PBEsol run on Ag2 Li1 P2 Yb1 (P-3m1) (remark: doubtful: the average over energy may be far from the value at the Fermi level itself, and can even change the other way) finished: electronic density of states near the Fermi level (within about 0.4 eV) = 1.873 states/eV per atom
PET-OMat-S (machine-learned potential) run on Mn1 Ti2 (I4/mmm) finished: ΔEf = -0.20 eV atom⁻¹
MVS run on Ba2 Bi1 O6 Sb1 (Cm), SL with (m, n) = (2, 2) finished: hole eff. mass (directional harmonic avg.) = 1.015 m_0
PBEsol run on Cu3Sn (P63/mmc) (remark: doubtful: two programs disagree under PBEsol) finished: refractive index n (λ = 589 nm) = 2.741, imaginary refractive index (589 nm) = 4.234
revTPSS run on Sr2Ag4ZnGe3 (P-4m2) (remark: doubtful: it includes the strain energy of another functional's geometry) finished: ΔEf = -0.28 eV atom⁻¹
r2SCAN run on Ti4Zn2ON (C2/m), 2 + 2 superlattice finished: calculated density = 5.807 g/cc, mean nearest-neighbour distance = 2.168 Å, lattice parameter along the a axis = 16.34 Å, lattice constant b = 2.984 Å, unit cell dimension c = 8.262 Å, β (conventional cell) = 90.10 degrees
PBEsol+DMFT run on Cu1 Mn1 Na1 Se2 (P3m1) finished: maximum PM-phase persistent d-shell moment = 4.777 Bohr magnetons, largest instantaneous d-shell moment m_inst = 4.800 Bohr magnetons
r2SCAN run on Bi2 Hf1 (P4/nmm) finished: electronic density of states near the Fermi level (within about 0.4 eV) = 0.363 states/eV per atom, G_VRH = 34.12 GPa, Young's modulus (Voigt–Reuss–Hill average) = 89.51 GPa, C11 = 115.6 GPa, C12 = 82.19 GPa, C13 = 41.21 GPa
PBEsol run on rock salt ZrC finished: bulk modulus B0 = 237 GPa; vs observed: bulk modulus 220 GPa (single crystal, 298 K)
SevenNet-0 (machine-learned potential) run on AlB2-type YB2 finished: G_VRH = 105.9 GPa, Young's modulus (Voigt–Reuss–Hill average) = 256.7 GPa, C11 = 292.1 GPa, C12 = 74.79 GPa, C13 = 87.84 GPa, C33 = 251.2 GPa
PBEsol run on Ag1 In1 Se2 (Pmn2_1) finished: volume per atom = 27.6 A^3/atom; vs observed: Ag1 In1 Se2 (I-42d): volume 27.00 Å³/atom (diffraction)
PBEsol run on Ag1 Cu1 Mg1 Sn1 Te4 (P222), SL with (m, n) = (1, 1) finished: calculated energy band gap = 0.00 eV
rev-vdW-DF2 run on Bi1 Hf1 Te1, atomically thin sheet, bilayer, 180° twist, Te on top of Hf (remark: doubtful) finished: electron work function = 4.78 eV
PBEsol run on ordered MgPtAl0.5Ga0.5 (P-3m1), SL with (m, n) = (2, 2) finished: volume per atom = 15.9 A^3/atom
DD-r2SCANH run on ZnSiAsP (I212121), 1 + 1 superlattice finished: calculated energy band gap = 1.88 eV
r2SCAN+rVV10 run on Ge1 Ni3 Te2, atomically thin sheet, 2L, parallel orientation, Te eclipsing Te finished: electron work function = 4.39 eV
LDA run on Ce1 Pt4 (I4/mmm) finished: 589 nm reflectivity = 62.51 %, refractive index n (λ = 589 nm) = 3.823, imaginary refractive index (589 nm) = 4.186, refractive index n (λ = 193 nm) = 1.267, imaginary refractive index (193 nm) = 1.868
PBEsol+DMFT run on Co1 Cu2 Ir1 Pt2 (Cm), SL with (m, n) = (2, 2) finished: maximum PM-phase persistent d-shell moment = 1.456 Bohr magnetons, largest instantaneous d-shell moment m_inst = 1.817 Bohr magnetons, quasiparticle mass renormalization = 2.461
r2SCAN+rVV10 run on Hf1 S2 Se2 Ta1 (Cm) finished: ΔEf = -1.36 eV atom⁻¹
r2SCAN run on Br1 O2 Sr1 Y1 (I4mm) finished: ΔEf = -3.19 eV atom⁻¹
r2SCAN run on Zr2Ta2FeCo (P4212), 1 + 1 superlattice finished: calculated density = 10.94 g/cc, mean nearest-neighbour distance = 2.597 Å, lattice parameter along the a axis = 6.131 Å, unit cell dimension c = 5.325 Å, average distance from Ta to its 15 nearest neighbors = 3.050 Å, average distance from Zr to its 15 nearest neighbors = 3.067 Å
SevenNet-l3i5 (machine-learned potential) run on Hf2ZrTiN2 (P2/m), 2 + 2 superlattice finished: G_VRH = 57.91 GPa, Young's modulus (Voigt–Reuss–Hill average) = 157.4 GPa, isotropic Poisson ratio (VRH) = 0.359, polycrystalline P-wave velocity = 5.247 km/s, shear sound speed (polycrystalline) = 2.460 km/s, elastic Debye temperature θD = 333.1 K
r2SCAN run on Pt1 Sn1 Zr2 (Amm2), SL with (m, n) = (3, 3) finished: electronic density of states near the Fermi level (within about 0.4 eV) = 0.599 states/eV per atom
r2SCAN run on Hf2 N1 Zn1 (Cmcm) finished: calculated energy band gap = 0.00 eV
HSE06 run on ordered InSe0.5S0.5 (P4/nmm), SL with (m, n) = (2, 2) finished: volume per atom = 23.8 A^3/atom
HSE06 run on Li1 Mg2 Y1 (P4/mmm), SL with (m, n) = (3, 3) finished: volume per atom = 24.4 A^3/atom
r2SCAN run on Cr1 Li1 Na1 Se4 Ti1 (P2), SL with (m, n) = (2, 2) finished: volume per atom = 20.1 A^3/atom
SevenNet-0 (machine-learned potential) run on Al1 Nb6 Sb1 (Pm-3), SL with (m, n) = (1, 1) finished: ΔEf = -0.23 eV atom⁻¹
MACE-MPA-0 (machine-learned potential) run on Cu1 Pd1 Sn1 (I4/mmm) finished: C44 = 35.93 GPa, Γ-point frequency of the computational cell's topmost phonon branch = 185.3 cm⁻¹, isotropic Poisson ratio (VRH) = 0.370, polycrystalline P-wave velocity = 3.934 km/s, shear sound speed (polycrystalline) = 1.789 km/s, elastic Debye temperature θD = 232.6 K
sX-LDA run on As2 S1 Te2, atomically thin sheet, bilayer, parallel stacking, Te over S finished: electron affinity = 4.26 eV
LDA run on PdPtSe4 (P21/c), 1 + 1 superlattice finished: calculated energy band gap = 0.00 eV
r2SCAN run on Nb1 Pt1 Si1 (Pnma) finished: calculated density = 11.52 g/cc, mean nearest-neighbour distance = 2.486 Å, lattice parameter along the a axis = 6.463 Å, lattice constant b = 3.820 Å, unit cell dimension c = 7.385 Å, average distance from Nb to its 15 nearest neighbors = 2.978 Å; vs observed: a = 6.411, b = 3.817, c = 7.356 Å (diffraction, on the paper's own axes)